crystal, symmetry, system, method, remark, volume [Å³/atom], measured
RuMo4Ni, P3m1, -, DFT (PBEsol), -, 14.4, -
Fr2TeCl6, Fm-3m, -, hybrid DFT (HSE06), -, 35.6, -
Ti5N4, R-3m, -, PET-MAD-S 1.6 (machine-learned potential), -, 10.5, -
CaTe, Pm-3m, at 0.5 GPa, hybrid DFT (HSE06), -, 29.7, CaTe (Fm-3m) at ambient pressure: volume 31.93 Å³/atom (diffraction)
B20 PtAl, P213, -, MACE-MPA-0 (machine-learned potential), -, 14.7, -
BaCaPb, Pnma, -1% (100) biaxial strain, SevenNet-l3i5+D3(BJ) (machine-learned potential), -, 37.7, -
Au7Ni2, P-31m, -, EAM (force field), -, 15.8, -
Ni3N2, R-3c, -, PET-OMat-S (machine-learned potential), -, 9.4, -
Co6NiTa2V2, P3m1, -1.5% biaxial strain in the (0001) plane, MACE-MPA-0 (machine-learned potential), -, 12.4, -
Pd6CoNi2Sn3, C2/m, -, MACE-MPA-0 (machine-learned potential), -, 15.5, -
krypton, Fm-3m, pressure: 6 GPa, BEEF-vdW, -, 32.9, -
CsMnFeCl6, P312, -, MACE-MPA-0 (machine-learned potential), not the ground state, 32.7, -
SbNS2F6, C2/m, pressure: 4 GPa, HSE06+D3, -, 14.6, -
Cs2NiH5, P4/mmm, -, DFT (PBEsol), -, 18.3, -
Na2CoSnSe4, I-4, -, DFT (PBEsol), -, 26.9, -
In4NPAs2, P3m1, pressure: 4 GPa, DFT (r2SCAN), -, 23.1, -
CuCd2AlTe4, I-42m, -, MACE-MPA-0+D3(BJ) (machine-learned potential), -, 31.0, -
Re4CrSi3, I4/mcm, -, DFT (PBEsol), -, 13.0, -
Mg2Cd3S3Se2, Imm2, -0.5% uniaxial strain along [001], MACE-MPA-0 (machine-learned potential), -, 26.5, -
MgLa2Cu3Al4, P-4m2, -1.2% (100) biaxial strain, hybrid DFT (HSE06), -, 19.9, -
ScTiPbN, P-3m1, -, hybrid DFT (HSE06), -, 16.1, -
Pb6Se5Te, P-3m1, -, DFT (r2SCAN), -, 30.3, -
Li2AgTaSeS3, Cc, -, DFT (PBEsol), -, 26.1, -
Ni2Cu, P-3m1, +1.5% (0001) biaxial strain, revTPSS, -, 10.8, -